First-principles data

Task: estimate the HSE06 result for Sn2AuNi2 in P3m1, #156 (at 9 GPa) (remark: without LO-TO splitting).
Answer: highest zone-center phonon 267 cm-1

In experiments on InAs (P63mc), the highest zone-centre phonon is 217.2 cm⁻¹ (nanostructure, 78 K, Raman scattering).
Task: estimate the PBEsol result for wurtzite indium monoarsenide (-4.5% biaxial strain in the (0001) plane) (remark: without LO-TO splitting).
Answer: highest zone-center phonon 228 cm-1

Task: estimate the r2SCAN result for V5Sc in Cmmm, #65 (remark: without LO-TO splitting).
Answer: highest zone-center phonon 274 cm-1

Q: What does SevenNet-0 (machine-learned potential) give for Bi2RbNaSe4 in C2, #5 (remark: without LO-TO splitting)?
A: The highest zone-center phonon is 164 cm-1.

Task: estimate the SevenNet-l3i5 (machine-learned potential) result for CoNiAgIr in Pmm2 (-1% uniaxial strain along [010]) (remark: without LO-TO splitting).
Answer: highest zone-center phonon 268 cm-1

Q: What does r2SCAN give for In2GaAs2Bi in Cm (remark: without LO-TO splitting)?
A: The highest zone-center phonon is 242 cm-1.

Task: estimate the HSE06 result for ZnPd3Ag2 in P4/mmm, #123 (remark: without LO-TO splitting).
Answer: highest zone-center phonon 207 cm-1

Task: estimate the r2SCAN result for GaAl3N4 in P3m1 (+2.4% uniaxial strain along [0001]) (remark: without LO-TO splitting).
Answer: highest zone-center phonon 814 cm-1

Task: estimate the HSE06 result for HgMg3S4 in Cmmm, #65 (+1.8% shear strain between [100] and [010]) (remark: without LO-TO splitting).
Answer: highest zone-center phonon 321 cm-1

Q: What does r²SCAN+D3(BJ) give for TiSSe in P-3m1, #164 (remark: without LO-TO splitting)?
A: The highest zone-center phonon is 376 cm-1.

Task: estimate the HSE06 result for Ag2PdLa in R3m, #160 (remark: without LO-TO splitting).
Answer: highest zone-center phonon 160 cm-1

Task: estimate the PET-OMAD-S (machine-learned potential) result for Pb3MgS2Se2 in Pmm2, #25 (remark: without LO-TO splitting).
Answer: highest zone-center phonon 204 cm-1